compound	symmetry	case	measured	method	remark	result
ScBiFe₂O₆ (scandium bismuth iron oxide)	R3, no. 146	-	-	MACE-MPA-0 (machine-learned potential)	not the ground state	isotropic shear modulus μ (Hill approximation) 54.26 GPa; Young's modulus E in the Hill approximation 143.1 GPa; single-crystal elastic constant C11 238.1 GPa; single-crystal elastic constant C12 123.3 GPa; single-crystal elastic constant C13 80.87 GPa; single-crystal elastic constant C33 171.0 GPa
clinopyroxene MgGeO₃	C2/c, no. 15	-	MgGeO3 (phase not stated): formation enthalpy -1208.3 kJ/mol (298 K)	PBE	doubtful: it includes the strain energy of another functional's geometry	heat of formation -2.1 eV atom⁻¹
CsO (cesium oxide)	Immm, no. 71	uniaxially strained by +3% along [001]	CsO (Immm): a = 4.322 Å (experimental cell quoted beside DFT, on the paper's own axes); unstrained CsO (Immm): density 4.74 g/cm³ (powder, X-ray density)	PBEsol	-	cell parameter a 4.252 Å; unit cell dimension b 6.328 Å; unit-cell edge length c 7.671 Å; D_calc 4.791 g cm⁻³; average nearest-neighbor distance 2.209 Å; minimum distance from Cs to its nearest neighbors 2.922 Å
SnBiInTe₄ (tin bismuth indium telluride)	-	nanosheet	-	PBE	doubtful	valence band maximum below the vacuum level 4.9 eV
ordered In₀.₅Ga₀.₅As	P3m1, no. 156	-	In0.5Ga0.5As (alloy, F-43m): band gap 0.75 eV	HSE06	-	computed bandgap 0.2 eV
ZrMoN2	P-6m2	-	-	PET-MAD-S 1.6 (machine-learned potential)	without LO-TO splitting	highest Γ-point phonon frequency 628 cm⁻¹
Mo-Pt-Al compound Mo₆PtAl	Pm3̄, no. 200	uniaxially strained by +3% along [110]	-	PBEsol	-	mean atomic volume 15 Å³ per atom
ordered YIn₀.₅Ga₀.₅O₃	P6̄m2, no. 187	-	-	HSE06@PBE	-	computed minimum direct band gap 3.958 eV
ordered Ge₀.₂₅Si₀.₇₅O₂	C2/m, no. 12	under biaxial strain of +1.5% in the (100) plane	-	PBEsol	-	computed minimum direct band gap 3.570 eV
NbW₃S₇Se	Cm, no. 8	+2% strain along the [100] axis, no transverse cell relaxation	-	PBE+D3(BJ)	-	computed bandgap 0.0 eV
ordered In₀.₇₅Ga₀.₂₅Se₀.₅S₀.₅	P3m1, no. 156	under biaxial strain of +1.5% in the (0001) plane	-	PBE+D3(BJ)	-	mean atomic volume 27 Å³ per atom
Cs₃Cl₂Br	P6̄m2, no. 187	-	-	PBE	-	heat of formation -1.9 eV atom⁻¹
cubic perovskite BaZrO₃	-	at 4 gigapascals	BaZrO3 (Pm-3m) at ambient pressure: shear modulus 97.2 GPa (polycrystal, 96% dense, 298 K), Young's modulus 240.5 GPa (polycrystal, 96% dense, 298 K), Poisson's ratio 0.31	MACE-MPA-0 (machine-learned potential)	-	isotropic shear modulus μ (Hill approximation) 91.54 GPa; Young's modulus E in the Hill approximation 232.5 GPa; single-crystal elastic constant C11 320.0 GPa; single-crystal elastic constant C12 92.68 GPa; single-crystal elastic constant C44 79.17 GPa; Poisson's ratio (Hill) 0.270
Si3Sb4	Fd-3m	-	-	PBEsol	-	structural energy difference relative to the P63/m form -48.81 meV per atom
hcp Au	P63/mmc	-	-	optB88-vdW	doubtful	electronic DOS in a window of about ±0.2 eV centered on the Fermi energy 0.297 states/eV per atom
ordered Al₁.₅Ga₀.₅O₃	R3, no. 146	-	-	PBEsol	-	electron band mass 0.36 m0
Bi₅SbTe₉	-	nanosheet	-	HSE06@PBE	-	valence band maximum below the vacuum level 5.6 eV
L10 FeNi	P4/mmm, no. 123	-	Fe0.5Ni0.5 (alloy, Fm-3m): ordered moment 2.6 μB (for Fe, neutron diffraction and magnetometry)	PW91	-	electronic DOS in a window of about ±0.2 eV centered on the Fermi energy 0.617 states/eV per atom; mean Fermi speed 4.671 10⁵ m/s; spin polarization P close to the Fermi level -30.52 %; largest atomic spin magnetic moment 2.582 μ_B
VN (vanadium nitride)	P6₃/mmc, no. 194	-	VN (Fm-3m): volume 8.82 Å³/atom (293 K, diffraction)	PBEsol	-	mean atomic volume 8 Å³ per atom
γ-MgH₂	-	Pca2_1 starting structure	-	PBEsol	-	relative energy (rutile phase = 0) -2.12 meV per atom
Sr-V-Bi compound SrVBi₂	I4/mmm, no. 139	-	-	PBEsol	-	heat of formation -0.2 eV atom⁻¹
InGaAl8As10	Cm	-	-	PBE	-	cell parameter a 21.22 Å; unit cell dimension b 4.092 Å; unit-cell edge length c 11.54 Å; D_calc 3.960 g cm⁻³; average nearest-neighbor distance 2.486 Å; conventional unit-cell parameter β 105.8 °
Ti-V-Cu compound Ti₂VCu₃	P3m1, no. 156	at 15 gigapascals	-	SevenNet-0 (machine-learned potential)	-	mean atomic volume 12 Å³ per atom
TaZr3Si3Ge	Pm	-	-	PBEsol	-	mean atomic volume 17 Å³ per atom